DFT results

HfPtO4 [Cmmm, #65], optimized from a Cmmm geometry / r2SCAN+D3(BJ) / mean atomic volume: 11.6 Å³/atom
LiAgHgSiS4 [Pc, #7] / DFT (PBEsol) / mean atomic volume: 21.1 Å³/atom
Dy3Li3Si2Ge [P-62m, #189] / DFT (PBEsol) / mean atomic volume: 19.6 Å³/atom
B2SbAs [Cm, #8], ordered, space group Cm, 50% unlike pairs / PET-MAD-S 1.6 (machine-learned potential) / mean atomic volume: 15.8 Å³/atom
Y4PtGa3 [Imm2, #44] / DFT (r2SCAN) / mean atomic volume: 23.4 Å³/atom
ScBiSe3 [P-1, #2] / DFT (PBEsol) / mean atomic volume: 27.0 Å³/atom
pyrochlore Ca2Ta2O7 / SCAN / mean atomic volume: 12.9 Å³/atom; vs measured: volume 12.67 Å³/atom (diffraction)
MgYAu2 [P63/mmc, #194] / SOGGA11 / mean atomic volume: 21.4 Å³/atom
BaPdC2O6 [R-3m] / MACE-MPA-0 (machine-learned potential) / mean atomic volume: 14.0 Å³/atom
Cd4Hg2SeTe5 [Cm], at 2 GPa / hybrid DFT (HSE06) / mean atomic volume: 32.8 Å³/atom
Ga3AlP4 [Cm] / DFT (r2SCAN) / mean atomic volume: 20.3 Å³/atom
LaCuAg3Si2 [Amm2, #38], (001)-plane biaxial strain: -3% / PET-OMat-S (machine-learned potential) / mean atomic volume: 18.0 Å³/atom
Ca2Hf2Ni11Pd [I4/mmm, #139] / DFT (PBEsol) / mean atomic volume: 13.2 Å³/atom
α-KTe, 0.5 GPa / DFT (r2SCAN) (remark: doubtful: differences from other cells or methods may come from unequal k-meshes, smearings or other settings) / mean atomic volume: 41.7 Å³/atom; vs measured: KTe (P-62m) at ambient pressure: volume 43.66 Å³/atom (diffraction)
UAg2Si2 [I4/mmm, #139] / HSEsol / mean atomic volume: 18.3 Å³/atom
In2O3 [C2/m, #12] / DFT (PBEsol) / mean atomic volume: 12.3 Å³/atom; vs measured: In2O3 (R-3c): volume 12.61 Å³/atom (diffraction)
B19 TiPt, under uniaxial strain of +4.5% in the [010] direction / MEAM (force field) / mean atomic volume: 16.0 Å³/atom; vs measured: unstrained TiPt (Pm-3m): volume 16.26 Å³/atom (diffraction)
Ti4Ru5Al [P4/mmm, #123], under uniaxial strain of -2.4% in the [100] direction / SevenNet-l3i5 (machine-learned potential) / mean atomic volume: 14.3 Å³/atom
Bi2InO4F [C2/m, #12], (001)-plane biaxial strain: +0.8% / MACE-MPA-0 (machine-learned potential) / mean atomic volume: 14.7 Å³/atom
Nb3Ti2Mo2 [R-3m, #166] / DFT (r2SCAN) / mean atomic volume: 16.9 Å³/atom
bcc Al, 5 GPa / DFT (r2SCAN) / mean atomic volume: 15.3 Å³/atom; vs measured: Al (Fm-3m) at ambient pressure: volume 16.60 Å³/atom (diffraction)
NaBaHfNbO6 [F-43m, #216] / DFT (PBEsol) / mean atomic volume: 13.3 Å³/atom
La3Y3P2As4 [C2], +1.5% uniaxial strain along [010] / SevenNet-0 (machine-learned potential) / mean atomic volume: 26.7 Å³/atom
BaSr2FeO5 [Immm, #71], collinear AFM, moments changing sign from one (110) plane to the next / DFT (PBEsol) / mean atomic volume: 14.2 Å³/atom
C2H6Cl5SeTa [Cmc21], -2% biaxial strain in the (001) plane / HSE06+D3 / mean atomic volume: 17.7 Å³/atom
Cu2GeTe3 [Immm, #71] / PET-MAD-S 1.6 (machine-learned potential) / mean atomic volume: 22.1 Å³/atom
Ti4AlC2O [P-6m2] / HISS / mean atomic volume: 11.6 Å³/atom
C8H6F3NO [P-1, #2], 1.5 GPa / rVV10 / mean atomic volume: 8.9 Å³/atom; vs measured: C8H6F3NO (P-1) at ambient pressure: volume 10.30 Å³/atom (150 K, diffraction)
TaAsP [P2/c] / DFT (PBEsol) / mean atomic volume: 16.7 Å³/atom
Y2Zn17 [R-3m], +2.4% biaxial strain in the (0001) plane / DFT-LDA / mean atomic volume: 14.6 Å³/atom; vs measured: unstrained Y2Zn17 (R-3m): volume 16.07 Å³/atom (diffraction)
C19Cr2Fe3O19Sb2 [P-1], -3% uniaxial strain along [010] / rVV10 (remark: doubtful: the cell isn't fully relaxed) / mean atomic volume: 15.5 Å³/atom; vs measured: unstrained C19Cr2Fe3O19Sb2 (P-1): volume 16.67 Å³/atom (293 K, diffraction)
Ge4Si5C3 [Pm], at 4 GPa / DFT (r2SCAN) / mean atomic volume: 15.5 Å³/atom